Calculated properties

DFT (PBEsol) gives Li2BeSnS4 (I-4) a calculated band gap of 2.49 eV. DFT-LDA gives LiTiPtAl (F-43m) a calculated band gap of 0.97 eV. r²SCAN+D3(BJ) predicts that MoN$_2$ (P6$_4$22) has a calculated band gap of 0.58 eV. hybrid DFT (HSE06) predicts that α-PbO2-type GeO$_2$ (Pbcn) (-0.75% (001) biaxial strain) has a calculated band gap of 4.14 eV. When unstrained GeO2 (rutile, P42/mnm) is measured, the band gap is 4.6 eV (single crystal, spectroscopic ellipsometry). DFT-LDA predicts that Li$_2$SnO$_3$ (Cmmm) has a calculated band gap of 2.34 eV. DFT (r2SCAN) predicts that B3 BeSe (+3% shear, axes [001] and [110]) has a calculated band gap of 3.00 eV. Experimentally, unstrained BeSe (F-43m) has a band gap of 4.0 eV. rSCAN gives MgScIrGe (F-43m) a calculated band gap of 0.61 eV. hybrid DFT (HSE06) predicts that Ba$_2$AgAuO$_4$ (C2/m) (+3.38% shear, axes [100] and [001]) has a calculated band gap of 2.14 eV.